Computed values

At the PBEsol level, Br substituting for S (3-fold site) in NaH2S2O4 [C2] (1 in 8) shows a calculated widest DOS gap near the Fermi level EF of 2.350 eV and a calculated highest occupied to lowest unoccupied eigenvalue gap of 0.782 eV. According to r²SCAN+D3(BJ)-ATM, WMo2S3Se3 [P3m1] has a calculated widest DOS gap near the Fermi level EF of 0.894 eV and a calculated highest occupied to lowest unoccupied eigenvalue gap of 0.894 eV. At the HISS level, a neutral Te monovacancy in Fr2ZnTe2 [C2/c] (30-atom cell) shows a calculated widest DOS gap near the Fermi level EF of 1.888 eV and a calculated highest occupied to lowest unoccupied eigenvalue gap of 1.888 eV. According to HSE06, Cd substituting for Si in hafnon (HfSiO4) (1 in 6) has a calculated widest DOS gap near the Fermi level EF of 3.651 eV, a calculated highest occupied to lowest unoccupied eigenvalue gap of 2.290 eV, a total magnetic moment per cell of 2 Bohr magnetons and a largest on-site spin moment of 0.485 Bohr magnetons. When undoped HfSiO4 (amorphous) is measured, the band gap is 6.0 eV. At the HSE06 level, juangodoyite Na2CuC2O6 (remark: doubtful) shows a calculated widest DOS gap near the Fermi level EF of 3.739 eV. According to HSE12, S substituting for O (site 3 of 3) in NaPb2O6I [P2_1/c] (1 in 24) has a calculated widest DOS gap near the Fermi level EF of 3.928 eV and a calculated highest occupied to lowest unoccupied eigenvalue gap of 3.928 eV. According to HISS, a 2D sheet of CaOCl has a calculated widest DOS gap near the Fermi level EF of 6.350 eV and a calculated highest occupied to lowest unoccupied eigenvalue gap of 6.350 eV. According to LDA, Li2H4O2BrI [Pmm2] has a calculated widest DOS gap near the Fermi level EF of 3.559 eV and a calculated highest occupied to lowest unoccupied eigenvalue gap of 3.559 eV. At the HSE06 level, a neutral Ga monovacancy (site 1 of 2) in Ga2AlN3 [Cc] (36-atom cell) shows a calculated widest DOS gap near the Fermi level EF of 1.599 eV, a calculated highest occupied to lowest unoccupied eigenvalue gap of 0.557 eV, a total magnetic moment per cell of 3 Bohr magnetons and a largest on-site spin moment of 0.515 Bohr magnetons. Experiment gives Ga2AlN3 (alloy, P63mc) a band gap of 4.09 eV (film, photoluminescence peak). At the DD-r²SCANH level, a neutral O monovacancy (site 2 of 4) in Cu4In3GaO8 [P2/m] (32-atom cell) shows a calculated widest DOS gap near the Fermi level EF of 2.565 eV and a calculated highest occupied to lowest unoccupied eigenvalue gap of 2.565 eV. At the HSE06 level, neutral antisite Sc on the Y sublattice (site 1 of 2) in Y2Sc2In3N7 [R3m] (42-atom cell) shows a calculated widest DOS gap near the Fermi level EF of 2.166 eV and a calculated highest occupied to lowest unoccupied eigenvalue gap of 2.166 eV. According to DD-RSH-CAM, Sn substituting for Ge (site 1 of 6) in GeS2 [Pc] (1 in 12) has a calculated widest DOS gap near the Fermi level EF of 4.242 eV and a calculated highest occupied to lowest unoccupied eigenvalue gap of 4.242 eV. Experimentally, undoped GeS2 (phase not stated) has a band gap of 3.4 eV. According to PBEsol, Cl substituting for N in pyrite-type SiN2 (1 in 16) has a calculated widest DOS gap near the Fermi level EF of 2.566 eV and a calculated highest occupied to lowest unoccupied eigenvalue gap of 2.566 eV. At the HLE17 level, CsAlTe2 [C2] shows a calculated widest DOS gap near the Fermi level EF of 2.717 eV and a calculated highest occupied to lowest unoccupied eigenvalue gap of 2.717 eV. According to HSE06, a neutral O monovacancy (site 4 of 5) in Ca2VMnO7 [Cm] (33-atom cell) has a calculated widest DOS gap near the Fermi level EF of 2.980 eV, a calculated highest occupied to lowest unoccupied eigenvalue gap of 2.980 eV, a total magnetic moment per cell of 8 Bohr magnetons and a largest on-site spin moment of 2.471 Bohr magnetons. According to HSE03, As substituting for In in chalcopyrite AgInSe2 [I-42d] (1 in 8) has a calculated widest DOS gap near the Fermi level EF of 0.715 eV and a calculated highest occupied to lowest unoccupied eigenvalue gap of 0.715 eV. Measurements on undoped AgInSe2 (chalcopyrite, I-42d) find a band gap of 1.24 eV (300 K). According to HSE06, CsLi2YBr6 [P1] has a calculated widest DOS gap near the Fermi level EF of 5.523 eV and a calculated highest occupied to lowest unoccupied eigenvalue gap of 5.523 eV. According to DD-PBE0, Fe substituting for Si (site 1 of 4) in 8H-SiC [P63mc] (3.12% Fe) has a calculated widest DOS gap near the Fermi level EF of 2.025 eV and a calculated highest occupied to lowest unoccupied eigenvalue gap of 2.025 eV. In experiments on undoped SiC (8H, P63mc), the band gap is 2.86 eV (indirect, exciton gap). At the HSE06 level, P substituting for Te (site 1 of 2) in Cd4HgS3Te2 [Cm] (1 in 6) shows a calculated widest DOS gap near the Fermi level EF of 0.292 eV and a calculated highest occupied to lowest unoccupied eigenvalue gap of 0.000 eV. At the r²SCANh level, neutral antisite Zn on the P sublattice in SrCaZnPAs [Cmc2_1] (30-atom cell) shows a calculated widest DOS gap near the Fermi level EF of 0.454 eV, a calculated highest occupied to lowest unoccupied eigenvalue gap of 0.000 eV and a total magnetic moment per cell of 1 Bohr magnetons. According to HSE06, Ba2TiSnO6 [Fm-3m] has a calculated widest DOS gap near the Fermi level EF of 4.455 eV and a calculated highest occupied to lowest unoccupied eigenvalue gap of 4.455 eV. According to LDA, vanadium substituting for S in MgSO4 [I-4] (1 in 4) has a calculated widest DOS gap near the Fermi level EF of 4.050 eV and a calculated highest occupied to lowest unoccupied eigenvalue gap of 0.000 eV. According to sX-LDA, neutral antisite Sb on the Zn sublattice in Cs2K2ZnSb2 [R-3m] (28-atom cell) has a calculated widest DOS gap near the Fermi level EF of 0.560 eV, a calculated highest occupied to lowest unoccupied eigenvalue gap of 0.560 eV, a total magnetic moment per cell of 1 Bohr magnetons and a largest on-site spin moment of 0.269 Bohr magnetons. According to MGGAC, a neutral Al self-interstitial in Ga3Al3N5P [Cm] (36-atom cell) has a calculated widest DOS gap near the Fermi level EF of 0.840 eV and a calculated highest occupied to lowest unoccupied eigenvalue gap of 0.000 eV.